Computed values

* ZrSiC2 in P3m1: r2SCAN meta-GGA lattice constant a 3.378 Å, lattice constant c 5.409 Å, density 4.452 g/cm³, mean distance to the nearest neighbour 1.954 Å, shortest distance from Si to its first shell of neighbours 1.851 Å, longest distance from Si to its first shell of neighbours 2.016 Å
* Zn₃CdAs₄O₁₄ in P1, triclinic: MACE-MPA-0 (machine-learned potential) (remark: doubtful: the cell and its end members may not have kept one structure) energy of mixing from Zn2As2O7 and Cd2As2O7 in the C2/c structure 6.726 meV/atom
* YCoAl₅ in P4/mmm, tetragonal: HSE12s+SOC computed band gap 0.00 eV
* CsSrBiBr6 in P312: DFT-LDA (remark: doubtful: it relaxed to a cell whose proportions differ from the given one's by over 8%) volume 39.1 Å³/atom
* Ca₂AuCu in Amm2, orthorhombic: r2SCAN meta-GGA electron-phonon coupling constant λ 0.248, electrons' mean free path at 300 K 13.13 nm
* In₃AlP₃Bi in Cm, monoclinic: HISS electron effective mass 0.09 m_e
* MoB₂ in Pmmn, orthorhombic: DFT (PBEsol) volume 9.4 Å³/atom [observed: MoB2 (P6/mmm): volume = 8.27 Å³/atom (diffraction)]
* Y₂HfAs₃ in P3̄m1, trigonal, at the lattice parameters of Y₂HfP₃: r2SCAN meta-GGA density of states within about 0.2 eV of the Fermi level 0.242 states/eV per atom, Drude plasma energy (mean over directions) 4.134 eV, Drude plasma energy (in the basal plane) 4.544 eV, Drude plasma energy (along c) 3.157 eV, resistivity times mean free path, ρλ (mean over directions) 22.79 10⁻¹⁶ Ω m², resistivity times mean free path, ρλ (in the basal plane) 18.88 10⁻¹⁶ Ω m²